First-principles data

Compound, Symmetry, System, Theory, Remark, Work function Φ [eV], expt.
Ga8ScBa(010) slab, #12, 4.6 Å thick film, PBEsol, -, 3.85, -
NiBaS2(100) slab, #129, 4.4 Å thick film, PBEsol, -, 3.80, -
2H-TaS2, P63/mmc, "sheet, 2 layers", r2SCAN, -, 6.08, TaS2 (P63/mmc): work function = 5.6 eV
L12 Pt3V(111) slab, -, 8.9 Å thick film, revPBE, -, 5.07, -
rock-salt CdS, Fm-3m, "(110) surface, 9.5 Å film", PBE, -, 4.95, CdS (P63mc): work function = 5.01 eV
LaH2 (lanthanum dihydride), -, "thin (111)-oriented layer, approx. thickness 10 Å, Br instead of the outermost H", PBEsol, -, 4.26, -
Nb2GaC (niobium gallium carbide), #194, "(10-10) surface plane, 13.4 Å thick film", PBE, -, 4.08, -
ordered Ta0.5Nb0.5S2, #10, "two-dimensional crystal, 1-layer", RPBE, -, 5.15, -
CoNi2Si6, Immm, "(100) surface, 7.6 Å film", r2SCAN, -, 5.02, -
CrP, P63/mmc, "(11-20) surface, 7.6 Å film", PBE, doubtful, 4.50, -
CuZn, -, "(110) film, about 8 Å thick, with Ag for the outermost Cu", rSCAN, -, 4.60, -
BiSbTe3, -, "Sn substituting for Sb in a sheet, 1 in 4", PBEsol, -, 4.93, -
TiCs2PCl(11-20) slab, #187, 8.5 Å thick film, WC, -, 1.94, -
Mn3Sn, P63/mmc, "(0001) surface, 6.4 Å film", PBE, -, 4.42, -
PtPdS2, -, "thin (100)-oriented layer, thickness ≈ 9 Å, indexed as {101} in the underlying tetragonal cell, Te substituted for the outermost S", PBE, -, 4.75, -
WTiO4, Cmmm, "(010) surface, 10.4 Å film", vdW-DF-C09, -, 4.58, -
SnS2 (tin(IV) sulfide), -, "chlorine substituting for sulfur (Cl_S) in a sheet, sublattice concentration 1/24", PBEsol, -, 5.33, -
ordered In0.2Ga0.8(100) slab, #125, 8.6 Å thick film, PBEsol, -, 4.08, -
VTiSe2Te2, #6, "two-dimensional crystal, layer count 2", LDA, doubtful, 4.83, -
RuAl, -, "thin (110)-oriented layer, approx. thickness 8 Å, Ga instead of the outermost Al", PW91, -, 4.69, -
HfSeTe, #156, "two-dimensional crystal, 1-layer", LDA+SOC, -, 5.05, -
LiC12, P6/mmm, "sheet, 2 layers", PBE+D3(BJ), -, 3.29, -
ZrTa, Cmmm, "(010) surface, 7.2 Å film", PBEsol, -, 4.35, -
TiSe2 (titanium(IV) selenide), -, "bismuth substituting for titanium (Bi_Ti) in a sheet, 14.3% Bi doping", optB88-vdW, -, 5.78, -
alpha-NaFeO2-type potassium bismuth disulfide(10-10) slab, -, 6.0 Å thick film, r2SCAN, -, 2.86, -
ordered RuGe0.5Si0.5(110) slab, #123, 6.3 Å thick film, rVV10, -, 4.97, -
LuSi2, P6/mmm, "(11-20) surface, 6.1 Å film", PBE, -, 4.07, -
delafossite PdCoO2, R-3m, "(11-20) surface, 7.2 Å film", LDA, -, 5.06, "PdCoO2 (R-3m): work function = 7.8 eV (single crystal, (0001) face, scanning tunnelling microscopy)"
Ni2Pd2PtFe(100) slab, #5, 8.7 Å thick film, PBE, -, 5.02, -
RhSi (rhodium monosilicide), #14, "(010) surface plane, 9.2 Å thick film", PBE, -, 4.55, -
Al9NbTa2(100) slab, #12, 8.5 Å thick film, WC, -, 3.97, -
Sn2GeTe5Se, -, two-dimensional crystal, LDA, -, 5.27, -